Calculated properties

formula	symmetry	case	theory	remark	result	experimental value
Li2CuAlP2	P-4m2, #115	temperature: 300	Boltzmann equation in PET-MAD, on a structure that the potential relaxed and DFT didn't	-	off-diagonal fraction κOD/κL at 300 K (phonon Boltzmann transport, MLFF) 5.63 %; relative contribution of four-phonon processes to the scattering of heat-carrying modes at 300 K, from the Boltzmann transport equation with a machine-learned potential 9.0 %; Λ50 at 300 K (phonon BTE, MLIP) 41.1 nm; a-axis lattice thermal conductivity at 300 K (BTE, machine-learned potential) 3.98 W/m·K; κ_lat along the b axis at 300 K from the phonon Boltzmann equation with a machine-learned potential 3.98 W/m·K; κph ∥ c (300 K, BTE, ML potential) 2.86 W/m·K	-
CsLuSnS4	P-1, #2	-	HSEsol	-	V/N 29.4 Å³ per atom	-
potassium metavanadate	Pbcm, #57	-	HSE06 hybrid DFT	-	calculated lowest direct bandgap 4.62 eV	band gap = 3.1 eV (powder, 295 K, diffuse reflectance)
CaWO4	P2/c	-	r2SCAN meta-GGA	-	D_calc 6.27 g cm⁻³; cohesive energy per atom 6.41 eV/atom	CaWO4 (scheelite, I41/a): density = 6.119 g/cm³ (single crystal, 298 K)
PtTe	P63/mmc, #194	-	r2SCAN+rVV10	-	width of the spectral range with hyperbolic behavior 0.00 eV; C* (CIE L*C*h) 15; perceptual lightness L* 87; a* -9; CIE 1976 colour parameter b* 12; lowest plasma energy ħω_p over all polarisations 6.33 eV	-
InGaSe3	Cc, #9	-	r2SCAN+rVV10	-	net spin moment 0.00 Bohr magnetons per atom	-
Ta2V3Al	P63/mmc, #194	-	DFT (PBEsol)	-	bulk elastic modulus 195 GPa	-
Li2Sr5Ca10Si4S18	P3m1	-	r2SCAN+rVV10 with independent particles and HSE06's gap, where absorption reaches 1 per μm	-	photon energy at which the absorption coefficient reaches 1 μm⁻¹ 1.80 eV	-
palladium dioxide	Fd-3m, #227	-	r2SCAN meta-GGA	-	net spin moment 0.00 Bohr magnetons per atom	-
TaGe2	P6222	(11-21) surface	r2SCAN meta-GGA	-	surface formation energy 1.47 J/m²	-
HfCu	P4/nmm, #129	-	r2SCAN+D4	-	E_f -0.13 eV/atom	-
BeGa2GeP4	I-4, #82	temperature: 300	Boltzmann equation in PET-MAD, on a structure that the potential relaxed and DFT didn't	-	off-diagonal fraction κOD/κL at 300 K (phonon Boltzmann transport, MLFF) 0.14 %; relative contribution of four-phonon processes to the scattering of heat-carrying modes at 300 K, from the Boltzmann transport equation with a machine-learned potential 7.2 %; Λ50 at 300 K (phonon BTE, MLIP) 406.4 nm; a-axis lattice thermal conductivity at 300 K (BTE, machine-learned potential) 42.79 W/m·K; κ_lat along the b axis at 300 K from the phonon Boltzmann equation with a machine-learned potential 42.79 W/m·K; κph ∥ c (300 K, BTE, ML potential) 36.10 W/m·K	-
LuTaP2	P63/mmc, #194	-	r2SCAN meta-GGA	-	shear elastic modulus 87 GPa; elastic modulus (E) 216 GPa	-
Cr2O3	Pbcn	-	HSE06, on the structure from r2SCAN+U	-	electronic contribution to the relative permittivity at the HSE06 level 5.46	Cr2O3 (R-3c): electronic permittivity = 6.5 (square of refractive index)
LiCa3Ni8O16	Pm	-	r2SCAN meta-GGA	-	net spin moment 0.25 Bohr magnetons per atom	-
magnesium diboride	Cmmm, #65	-	r2SCAN meta-GGA	-	E_f 0.01 eV/atom	MgB2 (P6/mmm): formation enthalpy = -51.5 kJ/mol (calorimetry)
Be2SiO4	I-42d	temperature: 300	r2SCAN meta-GGA	-	c-axis phonon thermal conductivity κph at T = 300 K (Boltzmann transport equation, r²SCAN meta-GGA) 84.29 W/m·K	-
HgZnTe2	Ibam	-	r2SCAN+rVV10	-	bulk elastic modulus 25 GPa	-
LuCuZnAs2	P3m1, #156	temperature: 300	Boltzmann equation in r2SCAN	-	direction-averaged lattice contribution to the thermal conductivity at 300 K from Boltzmann transport theory at the r2SCAN level 2.89 W/m·K; lowest directional κL at 300 K (r2SCAN, phonon BTE) 1.60 W/m·K; r2SCAN Boltzmann-transport lattice thermal conductivity anisotropy (highest/lowest direction) at 300 K 2.21; r2SCAN BTE mode-averaged phonon linewidth normalized by frequency at 300 K 4.51 %; r2SCAN BTE coherent share of κ_lat at 300 K 5.04 %	-
RuIr3BeSi2	Pnma, #62	-	r2SCAN meta-GGA	-	E_f -0.62 eV/atom	-
Y7ZrW4N16	P-1	-	r2SCAN, quasi-harmonic to first order	-	average linear CTE at 300 K (r2SCAN) 5.9 ppm/°C; average linear thermal expansion coefficient from 300 to 1000 K calculated with r2SCAN 6.9 ppm/°C; mode-averaged Grüneisen parameter at 300 K calculated with the r²SCAN functional 1.15; thermal pressure coefficient αK_T at 300 K calculated with r²SCAN 2.36 MPa/K	-
BeSiB2As4	I-4, #82	-	r2SCAN meta-GGA	-	net spin moment 0.00 Bohr magnetons per atom	-
AgZn2InTe4	I-42m, #121	-	HSE06 hybrid DFT	-	calculated bandgap 1.53 eV	-
CaDyTiTaO4N2	Pc, #7	-	HSE06 hybrid DFT	4f levels left out	calculated lowest direct bandgap 2.82 eV	-